According to r2SCAN+SOC, RhIr2Al4 (space group R-3m) has an atomic volume of 14.7 A^3/atom.

According to SevenNet-l3i5 (machine-learned potential), WTiSi₃C₅ (space group P3m1) has an atomic volume of 11.5 A^3/atom.

According to DFT (r2SCAN), CdIn₂GeAs₄ (space group I4̄2m) has an atomic volume of 26.9 A^3/atom.

According to optB88-vdW, sodium aluminum oxide (NaAlO₂) (space group I4̄2d) has an atomic volume of 12.3 A^3/atom.

At the r2SCAN-L level, Hf₄SnC₂As (space group P6̄m2) shows an atomic volume of 16.6 A^3/atom.

At the DFT-PBEsol level, intermetallic NbVTa₂ (space group Fm3̄m) shows an atomic volume of 16.5 A^3/atom.

In the lab, AgAlS2 (P3m1) at ambient pressure shows a volume of 18.14 Å³/atom (diffraction). At the PET-MAD-S 1.6 (machine-learned potential) level, silver aluminum sulfide (AgAlS₂) (space group Pna2₁) (at 4 GPa) shows an atomic volume of 20.2 A^3/atom.

According to DFT-PBEsol, Cr5Te (space group Cmmm) (at 8 GPa) has an atomic volume of 12.2 A^3/atom.